Calculated properties

Task: estimate the r2SCAN result for a Cd_Mg center in MgGa₃ in P6₃/mmc, #194 (1 in 6) (remark: doubtful).
Answer: average bond length at the dopant site (12 nearest neighbors) 2.993 Å

Q: What does r2SCAN give for the (010) face of PbZnO₂ in P2₁/m, #11 (12.9 Å film) (remark: doubtful: the cells may differ in a second way, such as a distortion that only some of them made, so their differences needn't come from the stated change)?
A: The ionization potential is 5.11 eV.

Task: estimate the MACE-MPA-0 (machine-learned potential) result for the (010) face of Au₂O₃ in Fdd2, #43 (9.6 Å film).
Answer: surface energy per unit area 0.96 J/m^2

Task: estimate the PBE result for the (100) face of GaAlP₂ in Pmn2₁, #31 (7.7 Å film).
Answer: electron affinity χ 3.70 eV

Task: estimate the EAM (force field) result for CuAl2 in Cmmm.
Answer: average volume per atom 13.4 Å^3/atom
When CuAl2 (I4/mcm) is measured, the volume is 14.96 Å³/atom (diffraction).

Task: estimate the MACE-MPA-0 (machine-learned potential) result for Sc₃BiO₄S₂ in Amm2, #38 (remark: doubtful: the cell and its end members may not have kept one structure).
Answer: energy of mixing ΔE_mix (reference states: Bi₂O₂S and Sc₂O₂S, both in space group I4/mmm) 28.27 meV/atom

Q: What does PBE give for CdIn4As4Se in R3m?
A: The average volume per atom is 29.7 Å^3/atom.

Task: estimate the MACE-MPA-0 (machine-learned potential) result for a neutral V_Pt center in Mg₂PtAg in P4/mmm, #123 (32-atom cell, from the pure elements).
Answer: defect formation energy 1.77 eV

Task: estimate the LDA result for a free-standing 2D crystal of 4H-SnS₂ in P6₃mc, #186 (2 layers).
Answer: electron affinity χ 5.61 eV
In experiments on SnS2 (P-3m1), the electron affinity is 4.2 eV.

Q: What does LDA give for a free-standing 2D crystal of NbSe₂ in P6₃/mmc, #194 (4 layers) (remark: doubtful)?
A: The electron work function is 5.83 eV.

Task: estimate the LDA result for an Y_La center in LaAuSb₂ in P4/nmm, #129 (25% Y).
Answer: lattice parameter along the a axis 4.373 Å, length of lattice vector c 10.17 Å, average bond length at the dopant site (12 nearest neighbors) 3.253 Å and change in average atomic volume -1.982 %

Q: What does rSCAN give for GeHfSiO6 in P2 (remark: doubtful: it includes the strain energy of another functional's geometry)?
A: The energy of mixing ΔE_mix (reference states: GeSi₂O₆ and GeHf₂O₆, both in space group C222) is -1.627 meV/atom.

Q: What does PBE give for the (11-20) face of PtCoO₂ delafossite (7.1 Å film)?
A: The surface energy per unit area is 1.51 J/m^2.

Q: What does AM05 give for the (10-10) surface of wurtzite CdTe in P63mc (12.1 Å film)?
A: The electron affinity χ is 3.99 eV.
Experiment gives CdTe (F-43m) an electron affinity of 4.28 eV.

Q: What does rev-vdW-DF2 give for Ge8SSe5Te2 in Pm?
A: The directionally averaged hole effective mass (harmonic mean) is 0.397 m_e.

Task: estimate the r2SCAN result for the (001) face of GeSi₃ in C2/m, #12 (20.0 Å film, hydrogen-capped).
Answer: electron affinity χ 3.76 eV

Task: estimate the LDA result for the (11-20) surface of PbSnSeTe in R3m (8.9 Å film).
Answer: electron affinity χ 3.98 eV

Q: What does WC give for the (100) surface of AuCuSn8 in C222 (12.9 Å film)?
A: The electron work function is 4.11 eV.

Q: What does PBE give for Cd₂Zn₃O₅ in Cm, #8?
A: The lattice parameter along the a axis is 11.40 Å, the lattice constant b is 3.391 Å and the length of lattice vector c is 8.377 Å.

Task: estimate the Stillinger-Weber (force field) result for Cd4TeSe3 in P-43m.
Answer: average volume per atom 29.2 Å^3/atom

Task: estimate the PBE result for the (11-20) face of Ga₂PAs in P3m1, #156 (5.9 Å film).
Answer: computed minimum direct band gap 1.398 eV
Experiment gives GaP0.5As0.5 (alloy, F-43m) a smallest direct gap of 2.04 eV (polycrystal, 1e+17 carriers per cm³, 300 K, electroreflectance).

Q: What does HSE06 give for Pb₂SnSe₃ in P-3m1, #164?
A: The computed energy gap is 0.46 eV.
When Pb2SnSe3 (alloy, Fm-3m) is measured, the band gap is 0.1 eV (film, doped, 2 K, infrared Landau-level magneto-spectroscopy).

Q: What does LDA give for the (010) face of Li₄AlTaO₆ in Amm2, #38 (15.5 Å film)?
A: The electron affinity χ is 2.36 eV.

Q: What does vdW-DF2 give for an Au_Ni center in TiNiSn in I-4m2, #119 (under +0.75% of biaxial strain in the (001) plane, 1 in 8) (remark: doubtful: it includes the strain energy of another functional's geometry)?
A: The substitutional energy is 1.40 eV.

Task: estimate the PBE result for the (10-10) face of Fe₂Ni in P-3m1, #164 (14.0 Å film).
Answer: net magnetization 2.02 μB/atom

Task: estimate the PBEsol result for the (010) face of HfSnO₄ in Cmmm, #65 (3.4 Å film).
Answer: nearest-neighbor distance averaged over all atoms 2.039 Å, film thickness t from the outermost nuclear positions 2.581 Å and minimum atomic pair distance r_min 2.023 Å

Q: What does MEAM (force field) give for Li7Mg in Im-3m?
A: The isotropic Poisson ratio (VRH) is 0.331.

Q: What does PBE+D3(BJ) give for P substituting for S (site 1 of 3) in WReS3Se in P3m1 (8.33% P)?
A: The average DOS within approximately ±0.4 eV of the Fermi level is 0.214 states/eV per atom.

Task: estimate the LDA result for the (101) surface of Ni2B in I4/mcm (8.0 Å film).
Answer: average DOS within approximately ±0.2 eV of the Fermi level 0.613 states/eV per atom

Q: What does PBE+D3(BJ) give for the (0001) face of ilmenite-type MgSnO₃ in R-3, #148 (14.1 Å film) (remark: doubtful: it includes the strain energy of another functional's geometry)?
A: The surface energy per unit area is 1.23 J/m^2.

Task: estimate the r2SCAN result for a Ge_P center in Na3As-type Na₃P (1 in 6).
Answer: substitutional energy 2.05 eV

Q: What does PET-OMat-S (machine-learned potential) give for CuGaAl in F-43m, #216?
A: The lowest optical-branch frequency at the BZ center (negative for an imaginary mode) is 178.3 cm-1.